Calculated properties

An ultrathin sheet of indium monoselenide in No. 160 (3 layers) was studied in PBE+D3(BJ), where its E_vac − E_CBM equals 4.7 eV. Experimentally, InSe (layered, R3m) has an electron affinity of 4.45 eV (few layers).
a tetragonal zircon bismuth vanadate(110) slab (7.8 Å film) was studied in DFT-PBE, where its E_vac − E_VBM equals 7.5 eV.
Within DFT (LDA), an ultrathin sheet of 3R-molybdenum diselenide (4 layers) (remark: doubtful) is found to have an E_vac − E_CBM of 4.5 eV.
Cu3InO2 in No. 166 was studied in BLYP, where its electronic density of states near the Fermi level (within about 0.2 eV) equals 0.070 states/eV per atom.
Within DFT (LDA), a Cd3S3Se2Zn2(11-20) slab in No. 160 (4.1 Å film) is found to have an E_vac − E_CBM of 3.8 eV.
A neutral Li monovacancy (next to 8 Li) in AuLi3 in No. 225 (32-atom cell, Au-rich) was studied in DFT-PBEsol, where its formation enthalpy equals 0.0 eV.
The (100) surface of SrAgSeF in P4/nmm (4.2 Å film) was studied in HSE06@PBE, where its E_vac − E_VBM equals 5.1 eV.
A neutral Al monovacancy (site 3 of 3) in alumina in No. 148 (40-atom cell, Al-rich) was studied in SCAN (remark: doubtful: it includes the strain energy of another functional's geometry), where its formation enthalpy equals 11.7 eV.